Calculated properties

Compound  Space group  Case  Functional  Remark  Result  experimental value
monoclinic Na₅HBr₃F  Cm  -  PBEsol+D3(BJ)  -  electron effective mass m* 0.76 m0  -
trigonal Co₃NiCu₈  P3̄m1  -  PET-OMat-S (machine-learned potential)  -  C44 51.76 GPa; highest zone-center phonon frequency of the computed cell 267.4 1/cm; enthalpy of mixing ΔH_mix from the P3̄m1 end members NiCu₂ and CoCu₂ 7.354 meV per atom; νH 0.323; polycrystalline longitudinal sound velocity 5.191 km/s; isotropic aggregate VS 2.657 km/s  -
ScAl3N4  Amm2  +2% biaxial strain in the (010) plane  G0W0+BSE  -  RI at 589 nm (incl. excitons) 2.349  -
tetragonal ScW  P4/nmm  -  PET-OMat-S (machine-learned potential)  -  V/N 19.9 Å^3/atom  -
tetragonal BaAgSeF  P4/nmm  +3% uniaxial strain parallel to [100]  HSE06 hybrid DFT  without LO-TO splitting  highest optical phonon frequency at Γ 256 1/cm  -
tetragonal Ni₄Zn₃Al  I4/mmm  -  HSE06 hybrid DFT  without LO-TO splitting  highest optical phonon frequency at Γ 324 1/cm  -
orthorhombic NaGaSeTe  I2₁2₁2₁  -  SevenNet-0 (machine-learned potential)  -  lowest zone-centre optic mode frequency (negative when imaginary) 27.92 1/cm  -
tetragonal RuPtCuAl₃  I4/mmm  -  DFT (PBEsol)  -  E_form -0.68 eV atom⁻¹  -
V2NbMo  P4/mmm  -  DFT (PBEsol)  -  density of states within about 0.2 eV of the Fermi energy 1.276 states/eV per atom; average electron speed at the Fermi level 4.121 10⁵ m/s  -
tetragonal PtS  P4₂/m  -  GFN1-xTB (tight binding)  -  V/N 17.8 Å^3/atom  PtS (P42/mmc): volume 18.36 Å³/atom (diffraction)
MgScCu3Ag  R3m  -  HSE06 hybrid DFT  -  polycrystalline longitudinal sound velocity 4.954 km/s; isotropic aggregate VS 2.742 km/s; θD^el 360.8 K  -
MgO  Fm-3m  +2.25% uniaxial strain along [111]  DFT (PBEsol)  -  V/N 9.5 Å^3/atom  unstrained MgO (Fm-3m): volume 9.35 Å³/atom (300 K, diffraction)
tetragonal Mg₅Au  P4/mmm  -  r2SCAN meta-GGA  -  V/N 20.9 Å^3/atom  -
tetragonal Ca₂AgY  P4mm  -  r2SCAN meta-GGA  doubtful  ρλ along the c-axis 13.28 10⁻¹⁶ Ω m²  -
Ti2HfN3  Immm  -  DFT (PBEsol)  without LO-TO splitting  highest optical phonon frequency at Γ 590 1/cm  -
Ba2IrNiO6  Fm-3m  +3% biaxial strain in the (001) plane, other dimensions held  HSE06 hybrid DFT  doubtful: two programs disagree under PBEsol  total energy per atom referenced to zero strain 20.52 meV per atom; average of the two in-plane principal stresses (tension taken as positive) 7.719 GPa  -
cubic IrRhAl₂  Fm3̄m  -  r2SCAN meta-GGA  -  E_form -1.11 eV atom⁻¹  -
L10 AuCu  -  -2.4% uniaxial strain parallel to [001]  EAM (force field)  -  lowest zone-centre optic mode frequency (negative when imaginary) 146.5 1/cm  -
Ta2VGe6  C222  -  r2SCAN meta-GGA  -  E_form -0.16 eV atom⁻¹  -
monoclinic Sr₆S₅Te  C2/m  fixed Ba₆S₅Te cell  HSE06 hybrid DFT  without LO-TO splitting  highest optical phonon frequency at Γ 195 1/cm  -
c-Zr₃N₄  I4̄3d  (001) biaxial strain, ε = +1%  DFT (PBEsol)  -  total energy per atom referenced to zero strain 3.081 meV per atom; average of the two in-plane principal stresses (tension taken as positive) 4.458 GPa  -
monoclinic As₂Te₃  -  uniaxial [001] strain of -4.5%, laterally clamped  DFT-LDA  doubtful: the gap is so narrow that the bands may be crossed or inverted  calculated Eg^dir 0.292 eV  unstrained As2Te3 (alpha, monoclinic, C2/m): band gap 0.46 eV
orthorhombic Ta₂Pd  Fmmm  -  DFT (PBEsol)  -  E − E(P4/nmm) 18.20 meV per atom; νH 0.361; polycrystalline longitudinal sound velocity 4.424 km/s; isotropic aggregate VS 2.065 km/s; θD^el 272.2 K  -
Y2NS  R3m  -  PET-OMat-S (machine-learned potential)  -  E_form -1.85 eV atom⁻¹  -